DFT results

* α-cristobalite SiO2 (space group P41212): PBE+D3(BJ) Hill-averaged shear modulus GH 40.87 GPa, E_VRH 73.97 GPa, c11 72.98 GPa, c12 1.39 GPa, c13 -1.21 GPa, c33 47.22 GPa; vs measured: shear modulus = 39.1 GPa (α-cristobalite, 298 K, isotropic average), Young's modulus = 65 GPa (low cristobalite, 296 K), C11 = 59.4 GPa (Brillouin scattering), C12 = 3.8 GPa (single crystal, Brillouin scattering), C13 = -4.4 GPa (single crystal, Brillouin scattering), C33 = 42.4 GPa (Brillouin scattering)
* CoTiSi (space group P-62m, hexagonal): PBE+rVV10L electronic DOS in a window of about ±0.4 eV centered on the Fermi energy 0.736 states/eV per atom
* LiRbF2(001) surface (space group C2/c, monoclinic), 3.9 Å film: DFT (PBE) electron affinity 1.04 eV
* D03 W3Ta: DFT (PBE) cell volume per atom 16.5 Å^3/atom
* Ta2V (space group I4/mmm), (110) surface, 4.5 Å film: DFT (PBE) (remark: doubtful: it includes the strain energy of another functional's geometry) surface energy σ 2.39 J/m²
* Ni3Fe2 (space group Immm, orthorhombic): DFT-LDA net spin moment 1.42 μ_B/atom; vs measured: Fe0.4Ni0.6 (alloy, Fm-3m): saturation moment per atom = 1.5 μB (magnetisation)
* CrB-type NiB: DFT (PBE) unit cell dimension a 2.951 angstrom, b 7.363 angstrom, cell parameter along the c axis 2.979 angstrom, ρ_calc 7.133 g/cm³, average nearest-neighbor distance 1.946 angstrom, shortest nearest-neighbor distance 1.784 angstrom; vs measured: a = 2.93 Å (oC8, on the paper's own axes), density = 7.13 g/cm³ (CrB type)
* PbZnPdRu(110) surface (space group P4mm, tetragonal), 11.4 Å film: MACE-MPA-0 (machine-learned potential) surface energy σ 0.72 J/m²
* Rb3CsH4 (space group Pm-3m, cubic), Cs_Rb⁰, 32-atom cell: PBE0@PBE computed largest eigenvalue gap in the neighborhood of the Fermi level 3.980 eV, computed gap between the highest occupied and lowest unoccupied levels 3.980 eV
* CdI2-type HfSe2, sheet, 5 layers: DFT-LDA computed electronic band gap 0.28 eV; vs measured: bulk HfSe2 (CdI2 type, P-3m1): band gap = 1.13 eV (indirect, optical absorption)
* L12 InLa3(111) surface, 11.7 Å film: r2SCAN meta-GGA vacuum work function 3.07 eV
* B2NP(11-20) surface (space group R3m, rhombohedral), 8.7 Å film: DFT (PBEsol) (remark: doubtful: the gap is so narrow that the bands may be crossed or inverted) computed electronic band gap 0.12 eV
* NiPt3Fe2(001) surface (space group P2/m, monoclinic), 6.6 Å film: DFT (PBE) vacuum work function 5.10 eV
* In2NAs (space group Pmn2_1, orthorhombic), S_As, under +2.4% of biaxial strain in the (001) plane (on the ordered crystal's own axes), 12.5% S: DFT (PBE) unit cell dimension a 3.961 angstrom, b 7.225 angstrom, cell parameter along the c axis 6.227 angstrom, avg. dopant–NN distance (4 neighbors) 2.667 angstrom, volume change per atom -0.247 %
* YCoNi4 (space group Cmmm): DFT (PBE) electronic DOS in a window of about ±0.4 eV centered on the Fermi energy 1.133 states/eV per atom, electron spin polarization in an energy window around EF -46.74 %, largest local spin magnetic moment μ_spin 1.380 μ_B
* ZrHf2Lu(11-20) surface (space group P-6m2, hexagonal), 8.1 Å film: MACE-MPA-0 (machine-learned potential) surface energy σ 1.44 J/m²
* SnSi5Ge6 (space group P3m1, trigonal), As_Ge (site 1 of 6), 1 in 24: DFT (PBEsol) unit cell dimension a 4.004 angstrom, cell parameter along the c axis 19.45 angstrom, avg. dopant–NN distance (4 neighbors) 2.457 angstrom, volume change per atom 0.196 %
* Li4NH(001) surface (space group I4_1/a, tetragonal), 4.9 Å film: DFT-LDA electron affinity 1.64 eV
* SnSi4C5 (space group P3m1, trigonal), B_C (site 3 of 5), 1 in 15: DFT (PBE) unit cell dimension a 3.206 angstrom, cell parameter along the c axis 13.22 angstrom, avg. dopant–NN distance (4 neighbors) 1.977 angstrom, volume change per atom 1.385 %
* AlInGaAs3 (space group P1): LAK direction-averaged hole mass mh (harmonic mean) 0.197 mₑ
* Cd, (111) film, about 13 Å thick, with Sn for the outermost Cd: DFT (PBEsol) (remark: doubtful) vacuum work function 3.91 eV
* SnGe2SSe2 (space group P3m1, trigonal): PET-OMAD-S (machine-learned potential) lowest Γ-point phonon frequency excluding acoustic modes (imaginary reported as negative) 61.22 cm^-1
* orthorhombic OsB2 (space group Pmmn): DFT (PBEsol) cell volume per atom 9.1 Å^3/atom; vs measured: volume = 9.14 Å³/atom (diffraction)
* wurtzite MgTe (space group P63mc), (10-10) surface, 11.9 Å film: DFT (PBEsol) surface energy σ 0.33 J/m²